First-principles data

RbCuGaF₆ (P312, trigonal) | PBEsol+DMFT | maximum long-time d-shell magnetic moment in the paramagnetic phase: 0.961 Bohr magnetons | largest equal-time local magnetic moment of any d shell: 0.981 Bohr magnetons
CaN6 (Fddd), -1.2% biaxial strain in the (100) plane | hybrid DFT (HSE06) | length of lattice vector a: 5.986 Å | b: 10.96 Å | lattice constant c: 11.31 Å | volumetric mass density: 2.221 g/cm3 | average nearest-neighbor distance ⟨d_NN⟩: 1.363 Å | d_min(Ca–first shell): 2.531 Å; vs measured: CaN6 (Fddd): a = 5.954, b = 11.036, c = 11.331 Å (single crystal, single-crystal X-ray diffraction, on the paper's own axes); unstrained CaN6 (Fddd): density = 2.2 g/cm³